| crystal | symmetry | method | calculated bandgap energy [eV] | measured |
|---|---|---|---|---|
| cubic ScNi4In | F-43m | r2SCAN meta-GGA | 0.00 | - |
| Na2Tl2SiSe4 | C2/c | DD-r2SCANH with spin-orbit coupling | 2.94 | - |
| monoclinic ZnBr3Cl | C2/c | DD-RSH-CAM with spin-orbit coupling | 3.59 | - |
| orthorhombic Na2CaMgSb2 | Pmc21 | HSE06 hybrid DFT | 1.48 | - |
| rhombohedral TlSbS2 | R3 | HSE06 hybrid DFT | 1.35 | TlSbS2 (P-1): band gap 1.56 eV (300 K, indirect, reflectivity) |
| orthorhombic Ba4NiPtAu2 | Pmm2 | r2SCAN meta-GGA | 0.00 | - |
| SrCaH2F2 | P21/m | HSE06 hybrid DFT | 5.56 | - |
| monoclinic La2AgSBr5 | Pm | DD-r2SCANH with spin-orbit coupling | 4.48 | - |
| monoclinic BiSbBr2 | C2/m | HSE06 hybrid DFT | 1.06 | - |
| tetragonal Zr4IrCu | I422 | r2SCAN meta-GGA | 0.00 | - |
| tetragonal RuRh2Be | P4/mmm | r2SCAN meta-GGA | 0.00 | - |
| tetragonal RbAuF4 | I4/mcm | HSE06 hybrid DFT | 4.72 | - |
| Ag2SrSiS4 | I-42m | HSE06 hybrid DFT | 1.74 | band gap 2.08 eV (tetragonal Ag2BaGeS4 type, powder, diffuse reflectance) |
| cubic ZrCoAs | F-43m | HSE06 hybrid DFT | 1.85 | - |
| orthorhombic BaBiO2Cl | Cmcm | HSE06 with spin-orbit coupling | 4.08 | band gap 3.71 eV (powder, UV-vis diffuse reflectance) |
| CsCuZnS2 | I-4m2 | HSE06 hybrid DFT | 2.69 | - |
| RaBaTi2O6 | R3m | HSE06 hybrid DFT | 4.18 | - |
| monoclinic InGaSe3 | Cc | GW (G0W0@r2SCAN) | 2.07 | - |
| monoclinic AlB2P3O12 | C2 | HSE06 hybrid DFT | 8.42 | - |
| triclinic Cs2Hg3Sn2S8 | P-1 | r2SCAN+rVV10 | 2.01 | - |
| tetragonal BaHfS3 | I4/mcm | r2SCAN+rVV10 | 1.57 | - |
| tetragonal Na3Li4Cu10 | P4/mmm | r2SCAN meta-GGA | 0.00 | - |
| zinc-blende GaSb | F-43m | HSE06 hybrid DFT | 0.77 | band gap 0.7 eV (ZnS type, 298 K) |
| orthorhombic Lu2O2IBr | Pmm2 | HSE06 hybrid DFT | 4.17 | - |
| ZnGa2GeO6 | R3 | HSE06 hybrid DFT | 4.15 | - |
| trigonal Cu2CoRhO4 | P-3m1 | r2SCAN meta-GGA | 0.89 | - |
| tetragonal K2SrTa2O7 | I4/mmm | HSE06 hybrid DFT | 3.63 | optical gap 3.8 eV (roughly, at an unstated temperature, by diffuse reflectance, on a powder) |
| MgCdO2 | Pna21 | HSE06 hybrid DFT | 2.90 | - |
| orthorhombic K2Li2Be3F10 | P21212 | HSE06 hybrid DFT | 8.65 | - |
| monoclinic KH3TeO4 | P21 | r2SCAN+rVV10 | 3.61 | - |
| trigonal Li2ZrN2 | P-3m1 | HSE06 hybrid DFT | 2.82 | - |
| LiBiSeBr2 | Cmc21 | r2SCAN+D4 | 2.18 | - |